## TiPtO4 [P2/m]
DFT (LDA) results
computed band gap E_g: 0.00 eV

## BaSrSbCl [R3m, rhombohedral]
DFT-PBEsol results
average volume per atom: 35.7 Å3/atom

## Ag2SnSSe2 [Cmc2_1, orthorhombic], +3.38% shear strain between [010] and [100]
DFT-PBEsol results
elastic strain energy: 1.120 meV/atom
shear stress τ: 0.412 GPa

## SiGeS4 [P1]
hybrid DFT (HSE06) results
energy relative to the I-4 ordering: 2.341 meV/atom

## Sr3Mg2Ag2Sb4 [P-3m1, trigonal]
DFT (r2SCAN) results
C13: 21.37 GPa
C33: 64.48 GPa
C44: 27.47 GPa
Poisson's ratio (Hill): 0.229
longitudinal wave velocity of the polycrystalline aggregate: 4.046 km s⁻¹
transverse acoustic velocity v_T in polycrystalline form: 2.398 km s⁻¹

## ScTaO4 (scandium orthotantalate) [Cmmm, orthorhombic], +1% uniaxial strain along [010]
rSCAN results
computed band gap E_g: 3.04 eV

## primitive-mixed CuAu AZTS, P-42m order with 67% unlike pairs
DFT-PBEsol results
energy relative to the P-42c ordering: 8.885 meV/atom

## Zn2SnGeAs4 [Ama2, orthorhombic]
SevenNet-0 (machine-learned potential) results
formation energy: -0.16 eV/atom

## Zr4TiNbN6 [Amm2, orthorhombic]
PET-OMat-S (machine-learned potential) results
remark: without LO-TO splitting
highest phonon wavenumber at q = 0 (without LO–TO splitting): 643 cm-1

## Nb2ZrSe4Te2 [P-3m1, trigonal]
vdW-DF2 results
DOS near E_F (about ±0.2 eV): 0.672 states/eV per atom

## CsCl-type barium monoselenide
DFT-PBEsol results
reciprocal of the direction-averaged inverse hole effective mass: 0.340 m0

## Fe8Pt [I4/mmm, tetragonal], spins ferromagnetic
DFT-PBEsol results
DOS near E_F (about ±0.2 eV): 0.870 states/eV per atom
electron spin polarization in an energy window around E_F: 9.40 %
highest spin moment of any atom: 2.461 μ_B

## C2N4O4S3 [C2/c, monoclinic], at 4.5 GPa
r2SCAN+D3(BJ) results
average volume per atom: 12.4 Å3/atom
experimental value: C2N4O4S3 (C2/c) at ambient pressure: volume = 15.61 Å³/atom (293 K, diffraction)

## Ir4Co [R-3m, rhombohedral]
N12 results
DOS near E_F (about ±0.2 eV): 1.082 states/eV per atom
electron spin polarization in an energy window around E_F: -9.03 %
highest spin moment of any atom: 1.362 μ_B

## Ga2PAs [Cm, monoclinic], +3% biaxial strain in the (010) plane, other dimensions held
DFT (r2SCAN) results
remark: doubtful
average high-frequency dielectric constant: 11.10
n_∞ (orientational average): 3.331

## tetragonal Sr2CoOsO6
DFT-PBEsol results
unit-cell parameter a: 5.475 Å
c lattice constant: 7.896 Å
volumetric mass density: 7.303 g/cm3
average nearest-neighbor distance: 2.062 Å
experimental value: a = 5.548, c = 7.956 Å (double perovskite)